barium titanium tin oxide (Ba2TiSnO6) (space group P4/mmm) by PBE => V/N 13.9 Å^3/atom
ordered Ga0.75Al0.25N (space group Pm), pressure: 20 GPa by MACE-MPA-0 (machine-learned potential) => V/N 10.4 Å^3/atom
CsMnP (space group P4/nmm), no spin by PBE => V/N 31.9 Å^3/atom [lab value: CsMnP (P4/nmm): volume = 26.67 Å³/atom (diffraction)]
ordered Sn0.125Si0.875C (space group P3m1) by MACE-MPA-0 (machine-learned potential) => V/N 11.2 Å^3/atom
ordered Ba0.5Sr0.5Hf0.5Zr0.5O3 (space group P4/nmm) by PBEsol => V/N 14.2 Å^3/atom
WC-type chromium monocarbide (space group P-6m2) by rSCAN => V/N 8.2 Å^3/atom
In3AsSb2 (space group I-4m2) by PBEsol+D3(BJ) => V/N 31.9 Å^3/atom
intermetallic LuVMo2 (space group P2/m) by SevenNet-l3i5 (machine-learned potential) => V/N 17.4 Å^3/atom